First-principles data

compound, space group, lab value, theory, remark, result
CaVSiO5, "P2_1/c, No. 14", -, r2SCAN+U, -, largest atomic moment 0.74 μB; magnetisation 0.00 T; lead of parallel spins over the best other order -1 meV per magnetic atom
FeCo10B3, "Fm-3m, No. 225", -, r2SCAN, -, largest atomic moment 3.12 μB; magnetisation 1.47 T; size of the spin polarisation at Fermi level 68 %; lead of parallel spins over the best other order 96.2 meV per magnetic atom
Mn3(P2O7)2, P21/c, -, r2SCAN+U, -, largest atomic moment 4.12 μB; magnetisation 0.59 T; lead of parallel spins over the best other order 2 meV per magnetic atom
ZrMn6Sn6, "P6/mmm, No. 191", "ordered moment 2.11 μB (powder, for Mn, 2 K, neutron diffraction)", r2SCAN, -, largest atomic moment 3.63 μB; magnetisation 0.00 T; size of the spin polarisation at Fermi level 0.00 %; lead of parallel spins over the best other order -25 meV per magnetic atom
MgCoGa, "Imma, No. 74", -, r2SCAN, -, largest atomic moment 1.52 μB; magnetisation 0.37 T; size of the spin polarisation at Fermi level 32 %; lead of parallel spins over the best other order 10 meV per magnetic atom
Li2MnSi2O6, Fdd2, -, r2SCAN+U, -, largest atomic moment 4.04 μB; magnetisation 0.00 T; lead of parallel spins over the best other order -3 meV per magnetic atom
half-Heusler VCoSb, -, "saturation moment per atom 0.06 μB (C1b, annealed at 850 C, weak itinerant ferromagnet, static magnetization)", r2SCAN, -, largest atomic moment 1.56 μB; magnetisation 0.24 T; size of the spin polarisation at Fermi level 100 %
Tm3Zr, P21/m, -, r2SCAN, 4f moments left out; the magnetic order is undecided, largest atomic moment 0.29 μB; magnetisation 0.00 T; size of the spin polarisation at Fermi level 0.00 %; lead of parallel spins over the best other order -4 meV per magnetic atom
TlFe3(SO4)2(OH)6, R-3m, -, r2SCAN+U, the magnetic order is undecided, largest atomic moment 4.05 μB; magnetisation 0.21 T; lead of parallel spins over the best other order -71 meV per magnetic atom
Mn5Co6Si, "Immm, No. 71", -, r2SCAN, -, largest atomic moment 3.08 μB; magnetisation 1.81 T; size of the spin polarisation at Fermi level 100 %; lead of parallel spins over the best other order 60 meV per magnetic atom
CeCo4B4, "P4_2/nmc, No. 137", -, r2SCAN, -, largest atomic moment 0.83 μB; magnetisation 0.00 T; size of the spin polarisation at Fermi level 0.00 %; lead of parallel spins over the best other order -12 meV per magnetic atom
Li2Mn3O7, "P-1, No. 2", -, r2SCAN, -, largest atomic moment 2.43 μB; magnetisation 0.00 T; lead of parallel spins over the best other order -7 meV per magnetic atom
AlIr2O6, "P321, No. 150", -, r2SCAN, the magnetic order is undecided, largest atomic moment 0.33 μB; magnetisation 0.21 T; size of the spin polarisation at Fermi level 45 %; lead of parallel spins over the best other order 0.0 meV per magnetic atom
cubic Laves phase LuCo2, "Fd-3m, No. 227", -, r2SCAN, -, largest atomic moment 1.50 μB; magnetisation 0.58 T; size of the spin polarisation at Fermi level 69 %; lead of parallel spins over the best other order 63 meV per magnetic atom
Mn3Fe5, "Cmmm, No. 65", -, r2SCAN, -, largest atomic moment 3.41 μB; magnetisation 1.87 T; size of the spin polarisation at Fermi level 55 %; lead of parallel spins over the best other order -79 meV per magnetic atom
BaGdSb, "P4/nmm, No. 129", -, r2SCAN, -, largest atomic moment 7.74 μB; magnetisation 0.95 T; size of the spin polarisation at Fermi level 52 %; lead of parallel spins over the best other order 8 meV per magnetic atom
Li7W5O16, "P1, No. 1", -, r2SCAN+U, -, largest atomic moment 0.41 μB; magnetisation 0.00 T; lead of parallel spins over the best other order -3 meV per magnetic atom
MnFeCo2, P4/mmm, -, r2SCAN, -, largest atomic moment 3.12 μB; magnetisation 2.30 T; size of the spin polarisation at Fermi level 51 %; lead of parallel spins over the best other order 191 meV per magnetic atom
FeS2Cl5, P1, -, r2SCAN, -, largest atomic moment 3.74 μB; magnetisation 0.00 T; lead of parallel spins over the best other order -2 meV per magnetic atom
Zr5As2Te4, "C2/m, No. 12", -, r2SCAN+rVV10, the magnetic order is undecided, largest atomic moment 0.17 μB; magnetisation 0.02 T; size of the spin polarisation at Fermi level 8 %; lead of parallel spins over the best other order 2 meV per magnetic atom
Cu2NiSiO5, C2/c, -, r2SCAN+U, -, largest atomic moment 1.69 μB; magnetisation 0.00 T; lead of parallel spins over the best other order -38 meV per magnetic atom
NdFe6Ga6, "Immm, No. 71", -, r2SCAN, 4f moments left out, largest atomic moment 2.54 μB; magnetisation 0.83 T; size of the spin polarisation at Fermi level 22 %; lead of parallel spins over the best other order 16 meV per magnetic atom
CuFe2V3O12, P-1, -, r2SCAN+U, -, largest atomic moment 3.94 μB; magnetisation 0.00 T; lead of parallel spins over the best other order -11 meV per magnetic atom
Na3MoO4, "Pmn2_1, No. 31", -, r2SCAN+U+rVV10, -, largest atomic moment 0.45 μB; magnetisation 0.00 T; lead of parallel spins over the best other order -5 meV per magnetic atom
MnCo2, "P-3m1, No. 164", -, r2SCAN, -, largest atomic moment 3.40 μB; magnetisation 2.37 T; size of the spin polarisation at Fermi level 50 %; lead of parallel spins over the best other order 190 meV per magnetic atom
BaMgFe4O7, "Cc, No. 9", -, r2SCAN+U, -, largest atomic moment 3.68 μB; magnetisation 0.00 T; lead of parallel spins over the best other order -114 meV per magnetic atom
β-iron monoboride, -, "ordered moment 1.1 μB (for Fe, 4 K, magnetisation), saturation moment per atom 0.56 μB (FeB type, bulk magnetic measurements)", r2SCAN, -, largest atomic moment 2.19 μB; magnetisation 0.00 T; size of the spin polarisation at Fermi level 0.00 %; lead of parallel spins over the best other order -11 meV per magnetic atom
TiNbIr2, "I4/mmm, No. 139", -, r2SCAN, the magnetic order is undecided, largest atomic moment 0.32 μB; magnetisation 0.00 T; size of the spin polarisation at Fermi level 0.00 %; lead of parallel spins over the best other order -2 meV per magnetic atom
Cr5Ga, "Cmmm, No. 65", -, r2SCAN, -, largest atomic moment 2.66 μB; magnetisation 0.43 T; size of the spin polarisation at Fermi level 31 %
Mn2Al, I4/mmm, -, r2SCAN, -, largest atomic moment 3.12 μB; magnetisation 0.00 T; size of the spin polarisation at Fermi level 0.00 %; lead of parallel spins over the best other order -41 meV per magnetic atom
Fe2TiGa, Fm-3m, -, OFR2, -, largest atomic moment 0.62 μB; magnetisation 0.21 T; size of the spin polarisation at Fermi level 85 %; lead of parallel spins over the best other order 26 meV per magnetic atom
Ru7IrO16, "Immm, No. 71", -, r2SCAN, -, largest atomic moment 0.70 μB; magnetisation 0.03 T; size of the spin polarisation at Fermi level 6 %; lead of parallel spins over the best other order -19 meV per magnetic atom